First-principles data

dipalladium silicide [P6₃/mmc], P = 20 GPa
functional: DFT (PBEsol)
average volume per atom: 12.8 Å3/atom
experiment: Pd2Si (P-62m) at ambient pressure: volume = 13.94 Å³/atom (diffraction)

C₂H₂N₂S [Pnma]
functional: HSE06+D3(BJ)
calculated lowest direct bandgap: 3.173 eV
directionally averaged hole effective mass (harmonic mean): 3.300 m_0

O₆ScY₃ [R3̄], under biaxial strain of +1.5% in the (101̄0) plane
functional: HSE06 hybrid DFT
lattice parameter c: 11.12 Å
calculated density: 4.736 g cm⁻³
⟨d_NN⟩: 2.164 Å
minimum distance from O to its nearest neighbors: 2.113 Å
longest O bond length in the first coordination shell: 2.369 Å
strain perpendicular to the (101̄0) plane: -1.144 %

CGe₅Si₄ [Imm2], under biaxial strain of -0.5% in the (001) plane
functional: DFT (PBEsol)
density of states within about 0.2 eV of the Fermi energy: 0.126 states/eV per atom
strain energy per atom: 0.479 meV/atom
avg. in-plane stress (+ = tension): -0.810 GPa

ScRu2As2 [I4/mmm]
functional: DFT-LDA
remark: doubtful: it includes the strain energy of another functional's geometry
ΔH_f: -0.49 eV/atom

AlK₂O₆Ta [I4/mmm]
functional: r2SCAN+D3(BJ)-ATM+SOC
calculated bandgap: 0.00 eV

TaSn2Se6 [C2/m]
functional: DFT-LDA
remark: doubtful: it includes the strain energy of another functional's geometry
ΔH_f: -0.44 eV/atom

lithium hexafluorostannate [P3̄1m]
functional: DFT (PBEsol)
average volume per atom: 10.8 Å3/atom

Hf5Cr [Cmmm], on the lattice of Ti5Cr
functional: r2SCAN meta-GGA
⟨d_NN⟩: 2.630 Å
average distance from the Hf site to its first coordination shell: 2.925 Å

ZrTi2Si2 [P4/mbm], -2% uniaxial strain along [001]
functional: DFT (PBEsol)
calculated bandgap: 0.00 eV

Ag₂Ga₂S₅Zn [Cm], under biaxial strain of -0.5% in the (001) plane
functional: WC
m_e*: 0.15 m_0

zincblende mercury oxide
functional: r2SCAN meta-GGA
ΔH_f: -0.23 eV/atom
experiment: HgO (red, orthorhombic, Pnma): formation enthalpy = -90.71 kJ/mol (298.15 K)

B₄TaV₃ [Cm], ordered variant in Imm2
functional: DFT (PBEsol)
density of states within about 0.4 eV of the Fermi energy: 0.311 states/eV per atom
energy per atom referenced to the Cm atomic arrangement: -3.152 meV/atom

ReW2S2Se4 [P3m1]
functional: DFT-LDA
density of states within about 0.2 eV of the Fermi energy: 0.273 states/eV per atom

InSbSeTe₂ [R3m], P = 2 GPa
functional: DFT-LDA
average volume per atom: 26.9 Å3/atom

RbCoC4O4 [I-4], on the lattice of CsCoC4O4
functional: HSE06 hybrid DFT
calculated lowest direct bandgap: 5.069 eV

GaMn₂Ti [P4/mmm]
functional: DFT (PBEsol)
remark: doubtful
m_L (most magnetic element): 0.022 Bohr magnetons

TiNbCu8 [P4/m]
functional: DFT (PBEsol)
ΔH_f: 0.01 eV/atom

CoFePd₄Pt₁₀ [C2/m]
functional: EAM (force field)
Hill-averaged shear modulus G_H: 35.19 GPa
E_VRH: 100.6 GPa
Poisson's ratio (Hill): 0.429
longitudinal acoustic velocity (polycrystalline average): 4.021 km/s
polycrystalline shear wave velocity: 1.415 km/s
Debye temperature derived from elastic moduli: 195.4 K

In₅PdY₃ [P6̄2m]
functional: HSE06 hybrid DFT
bulk elastic modulus: 76 GPa

Fe₃Sn₂ [R3̄m], P = 3 GPa
functional: SevenNet-l3i5 (machine-learned potential)
average volume per atom: 15.8 Å3/atom

C15 ZrCo2 [Fd-3m]
functional: HSE06 hybrid DFT
remark: doubtful: it includes the strain energy of another functional's geometry
ΔH_f: 0.23 eV/atom
experiment: formation enthalpy = -107 kJ/mol (298 K, direct synthesis calorimetry)

Au₅SbSn [P4/mmm]
functional: r2SCAN meta-GGA
calculated density: 14.07 g cm⁻³
⟨d_NN⟩: 2.893 Å
a-axis length: 4.171 Å
lattice parameter c: 8.313 Å
average distance from the Au site to its first coordination shell: 2.970 Å

C₆F₄I₂ [P2₁/c], P = 2 GPa
functional: r2SCAN+D3(BJ)
average volume per atom: 15.6 Å3/atom
experiment: C6F4I2 (P21/c) at ambient pressure: volume = 17.39 Å³/atom (180 K, diffraction)